Calculated properties

PBE+D3 gives rock-salt CaO (Fm-3m) a TO phonon frequency at Γ of 276 cm^-1. In the lab, it shows a zone-centre TO phonon of 286 cm⁻¹ (cubic, infrared reflectance).

G0W0@r2SCAN, plus r2SCAN's shift by spin-orbit coupling predicts that Mg2GeSe4 (Pnma) (on the r2SCAN structure) has a calculated direct gap E_g^dir of 3.07 eV. When Mg2GeSe4 (Pnma) is measured, the band gap is 2.02 eV (orthorhombic, single crystal).

r2SCANh gives A15 Nb3Pb a unit cell dimension a of 5.340 Å. Measurements on it find a = 5.27 Å (Cr3Si type).

LDA predicts that Tl3TaS4 (I-43m) has a volume of 26 Å^3/atom. Measurements on Tl3TaS4 (I-43m) find a volume of 28.20 Å³/atom (diffraction).

vdW-DF2 predicts that AlB2-type YB2 has an E_form of -0.5 eV per atom.

HSE06 gives ZrSeS (P3m1) a calculated direct gap E_g^dir of 2.08 eV.

revPBE predicts that β-AgI has a C33 of 33.4 GPa, a C44 of 5.2 GPa and a C66 of 5.7 GPa. As measured, it has a C33 of 35.4 GPa (β, single crystal, 298 K, constant electric field), a C44 of 3.73 GPa (295 K) and a C66 of 3.99 GPa (wurtzite, 298 K).

SCAN gives Be4Si2O7(OH)2 (Cmc21) a bulk modulus K of 66 GPa. As measured, Be4Si2O7(OH)2 (Cmc21) has a bulk modulus of 70 GPa (bertrandite, single crystal, isothermal, static compression).

r2SCAN predicts that Co2B (I4/mcm) has a spin moment at the Co site of 1.43 μB. As measured, Co2B (I4/mcm) has an ordered moment of 0.81 μB (single crystal, for Co, magnetometry).

LDA gives Ba4Ga4SnSe12 (P-421c) an E_form of -1.2 eV per atom.

HSE06 gives MoBr3 (Pmmn) a calculated direct gap E_g^dir of 3.02 eV.

r2SCAN+rVV10 predicts that Nd4InSbS9 (P43212) has a volume of 24 Å^3/atom. In experiments on Nd4InSbS9 (P43212), the volume is 23.53 Å³/atom (293 K, diffraction).

PBE0 gives D019 YAl3 (P63/mmc) a volume of 20 Å^3/atom.

r2SCAN predicts that FeB-type YNi has a volume of 20 Å^3/atom. In the lab, it shows a volume of 20.34 Å³/atom (diffraction).

r2SCAN gives diamond cubic Si a unit cell dimension a of 5.441 Å. In the lab, it shows a = 5.429 Å (single crystal, 298.3 K).

r2SCAN0 gives AlB2-type MgB2 (P6/mmm) (remark: without LO-TO splitting) a top zone-centre optical mode of 757 cm^-1.

HSE06 predicts that L12 ThRh3 has a volume of 17 Å^3/atom. When it is measured, the volume is 18.17 Å³/atom (diffraction).

r2SCAN predicts that MnV2O4 (Fd-3m) has a spin moment at the Mn site of 3.89 μB. In the lab, it shows an ordered moment of 4.2 μB (for Mn, roughly, at 5 K, by neutron diffraction, on a powder).

MS2 predicts that orpiment (As2S3) (P21/c) has a calculated direct gap E_g^dir of 2.67 eV. When As2S3 (phase not stated) is measured, the smallest direct gap is 2.9 eV (single crystal, 10 K, strong direct-transition edge, optical absorption).

revPBE gives rhombohedral Bi2Te3 (R-3m) (remark: it relaxed far from the starting structure) a volume of 49 Å^3/atom. Experiment gives it a volume of 33.87 Å³/atom (diffraction).

vdW-DF2 gives Cr2GaC (P63/mmc) an E_form of 0.0 eV per atom.

PBE predicts that TiOBr (Pmmn) (remark: it relaxed far from the starting structure) has a unit cell dimension a of 3.395 Å, a lattice parameter b of 4.092 Å and a unit-cell edge length c of 9.041 Å. In experiments on TiOBr (Pmmn), a = 3.485 Å (short in-plane axis, on the paper's own axes).

CAM-B3LYP predicts that Ba2B10O17 (P-1) (based on the r2SCAN crystal structure) has a calculated bandgap of 10.8 eV.

G0W0 and the Wannier-Mott model, for the lowest exciton, which may be dark or indirect predicts that B1 PbS (using the r2SCAN-rVV10 relaxed structure) (remark: with the binding by the Wannier–Mott model) has a calculated optical bandgap of 0.91 eV. Experiment gives PbS (Fm-3m) a band gap of 0.4 eV (galena).